| crystal | space group | case | functional | remark | result | lab value |
|---|---|---|---|---|---|---|
| Sc2IrAgAl4 | Amm2, #38 | -0.5% biaxial strain in the (010) plane | DFT-r2SCAN | - | mean atomic volume 17 Å³/atom | - |
| BeHg3S4 | P-43m, #215 | - | DFT-PBEsol | - | mh* (harmonic average over directions) 0.865 m_0; VRH shear modulus G 22.90 GPa; polycrystalline Young's modulus (Hill) 61.75 GPa; single-crystal elastic constant C11 86.17 GPa; single-crystal elastic constant C12 58.66 GPa | - |
| Nb2TaVPb4Sb4 | I4mm, #107 | - | DFT-PBEsol | - | mean atomic volume 23 Å³/atom | - |
| Mo2Cr3C2 | C2/m | - | DFT-PBEsol | - | bulk modulus B0 327 GPa | - |
| CsInMo2O8 | P-3m1 | -1.2% uniaxial strain along [11-20] | DFT-PBEsol | - | mean atomic volume 20 Å³/atom | - |
| indium β-alumina (InAl11O17) | - | +2% biaxial strain in the (10-10) plane | DFT-PBEsol | without LO-TO splitting | ω_max(Γ) 939 1/cm | - |
| TaMnIrRh | I-4m2 | - | DFT-PBEsol | - | cell parameter a 3.901 Å; cell parameter along the c axis 7.451 Å; density 15.55 g/cm^3; average nearest-neighbor distance 2.697 Å | - |
| Zn2Al2SiGeO8F2 | C2, #5 | - | DFT-HSE06 | - | theoretical Eg^dir 5.186 eV | - |
| MgZnGe | P63/mmc | - | PET-OMAD-S (machine-learned potential) | - | lowest optical phonon frequency at Γ (imaginary shown as negative) -94.46 1/cm | - |
| Cu2CdTiSe4 | Pmm2, #25 | - | DFT-r2SCAN | - | mean atomic volume 23 Å³/atom | - |
| Zr3HfO8 | Pmm2, #25 | - | DFT-PBEsol | without LO-TO splitting | ω_max(Γ) 684 1/cm | - |
| V5Ga4 | I4/mmm, #139 | +2.25% biaxial strain in the (001) plane, other dimensions held | DFT-r2SCAN | doubtful | E_strained − E_unstrained 12.85 meV atom⁻¹ | - |
| Sr2Cu2O5 | Pbam, #55 | -3% uniaxial strain along [001] | PBEsol+DMFT | - | theoretical Eg 0.0 eV | - |
| CH4N2O | P-421m | at 3 GPa | HSE06+D3(BJ) | - | theoretical Eg 6.8 eV | CH4N2O (P-421m) at ambient pressure: optical gap = 6.18 eV (optical data) |
| Ga5AlSb3As3 | P3m1, #156 | - | PET-OMAD-S (machine-learned potential) | - | mean atomic volume 26 Å³/atom | - |
| Hg5SeTe4 | I-4m2, #119 | - | SevenNet-l3i5 (machine-learned potential) | - | E_f -0.2 eV atom⁻¹ | - |
| RuCo2Ni2Si10 | R3m, #160 | -1.2% uniaxial strain along [0001] | DFT-PBEsol | - | mean atomic volume 13 Å³/atom | - |
| CsSb | P21/c | - | DFT-PBEsol | - | E_f -0.5 eV atom⁻¹ | - |
| Ga5N2P2Sb | I-4m2, #119 | - | PET-OMat-S (machine-learned potential) | - | lowest optical phonon frequency at Γ (imaginary shown as negative) 53.29 1/cm | - |
| Al6Te2Se3S | P3m1 | -2% biaxial strain in the (0001) plane | PBEsol+D3 | - | theoretical Eg^dir 1.311 eV | - |
| CuP2MoSe6 | C2 | - | rev-vdW-DF2 | - | E_f -0.1 eV atom⁻¹ | - |
| CrRhNi6 | P4/mmm | - | PET-OMat-S (machine-learned potential) | - | mean atomic volume 11 Å³/atom | - |
| C6H14Cl4CoAs2 | P21/c | - | B1WC | - | net spin moment 0.1 μ_B/atom | - |
| MnPb2 | I4/mcm | - | DFT-r2SCAN | not the ground state; doubtful | bulk modulus B0 46 GPa | - |